Simulation summary

Calculations on InAlSe3 in R3c, no. 161 with DFT-PBEsol yield a cell volume per atom of 22.6 Å³ per atom. Calculations on GaAlInH9 in P3m1, no. 156 with PET-MAD-S 1.6 (machine-learned potential) yield a cell volume per atom of 11.4 Å³ per atom. With DFT-PBEsol, we obtain for PdNiSi2 in Pmc21, no. 26 a cell volume per atom of 13.2 Å³ per atom. Calculations on ordered W0.4Mo0.6 in C2/m, no. 12 with DFT-PBEsol yield a cell volume per atom of 15.5 Å³ per atom. With DFT (LDA), we obtain for cubic strontium titanate a cell volume per atom of 11.5 Å³ per atom. In experiments on SrTiO3 (Pm-3m), the volume is 11.85 Å³/atom (diffraction). With MACE-MPA-0 (machine-learned potential), we obtain for NaCl-type gallium nitride a cell volume per atom of 9.7 Å³ per atom. Measurements on GaN (P63mc) find a volume of 11.52 Å³/atom (diffraction). Calculations on BaPbTi2O6 in I4mm, no. 107 with MACE-MPA-0 (machine-learned potential) (remark: doubtful: it relaxed to a cell whose proportions differ from the given one's by over 8%) yield a cell volume per atom of 13.9 Å³ per atom. With DFT-PBEsol, we obtain for PdAuIn4Sb4 in C222, no. 21 a cell volume per atom of 24.3 Å³ per atom. Calculations on ordered In0.5Al0.5GaO3 in R3, no. 146 with DFT-PBE yield a cell volume per atom of 10.5 Å³ per atom. Calculations on VCoNiSi6 in I4mm, no. 107 with DFT-PBE yield a cell volume per atom of 13.7 Å³ per atom. Calculations on TiSnS2Se2 in P2/m, no. 10 with PBE+D3(BJ) yield a cell volume per atom of 21.8 Å³ per atom. Calculations on In3Al2AsP4 in Cm with DFT-PBE yield a cell volume per atom of 24.6 Å³ per atom. With MACE-MPA-0 (machine-learned potential), we obtain for ordered Al0.5Ga0.5Sb in Cm, no. 8 a cell volume per atom of 29.8 Å³ per atom. With rVV10, we obtain for SnGe3I8 in R-3m a cell volume per atom of 38.0 Å³ per atom. With MS2, we obtain for K2TaCl6 (potassium hexachlorotantalate(IV)) in I4/mmm, no. 139 a cell volume per atom of 27.0 Å³ per atom. Experimentally, K2TaCl6 (Fm-3m) has a volume of 27.72 Å³/atom (293 K, diffraction). Calculations on tetragonal lanthanum dicarbide in I4/mmm, no. 139 with PET-OMAD-S (machine-learned potential) yield a cell volume per atom of 16.6 Å³ per atom. As measured, it has a volume of 16.95 Å³/atom (diffraction). Calculations on PtTe2 (platinum ditelluride) in P-3m1, no. 164 with DFT-PBEsol yield a cell volume per atom of 24.1 Å³ per atom. In experiments on it, the volume is 24.43 Å³/atom (diffraction). Calculations on ordered AlSb0.5P0.5 in Cm, no. 8 with DFT-PBE yield a cell volume per atom of 25.1 Å³ per atom. With PET-OMAD-S+D3(BJ) (machine-learned potential), we obtain for ZrSiSe (zirconium silicon selenide) in P4/nmm, no. 129 a cell volume per atom of 17.3 Å³ per atom. Experiment gives it a volume of 18.30 Å³/atom (diffraction). With DFT (LDA), we obtain for wurtzite magnesium selenide in P63mc, no. 186 a cell volume per atom of 25.9 Å³ per atom. Calculations on CsLiCl2 in P4/nmm with DFT-PBE yield a cell volume per atom of 29.4 Å³ per atom. Calculations on NaFeAs in P4/nmm with DFT-PBE (remark: doubtful) yield a cell volume per atom of 17.7 Å³ per atom. With DFT-PBEsol, we obtain for Mg2CdS3 in Cmc21 a cell volume per atom of 23.2 Å³ per atom. Calculations on SnGeO4 in Pmn21 with rigid-ion Morse (force field) yield a cell volume per atom of 10.6 Å³ per atom. Calculations on PbHgS2 in R3m with DFT-PBEsol yield a cell volume per atom of 26.5 Å³ per atom. Calculations on ordered Si0.5Sn0.5 in Imm2, no. 44 with DFT-PBEsol yield a cell volume per atom of 26.7 Å³ per atom. Calculations on ordered Si0.5Ge0.25Sn0.25 in P3m1, no. 156 with DFT-PBE yield a cell volume per atom of 24.9 Å³ per atom. Calculations on ordered In0.4Ga0.2Al0.4P in Cm, no. 8 with PET-OMat-S (machine-learned potential) yield a cell volume per atom of 22.9 Å³ per atom. With DFT-r2SCAN, we obtain for YNb6Sn6 in P6/mmm, no. 191 a cell volume per atom of 21.3 Å³ per atom. When YNb6Sn6 (P6/mmm) is measured, the volume is 20.92 Å³/atom (293 K, diffraction). With DFT-PBE, we obtain for Mn2GaSi in Pmn21, no. 31 a cell volume per atom of 13.1 Å³ per atom. With DFT-PBE, we obtain for AlIn3Sb4 in P-43m a cell volume per atom of 34.5 Å³ per atom. Calculations on Si2N2O (disilicon dinitride oxide) in Cmc21, no. 36 with r2SCAN+rVV10 yield a cell volume per atom of 11.8 Å³ per atom. Experimentally, it has a volume of 11.81 Å³/atom (diffraction).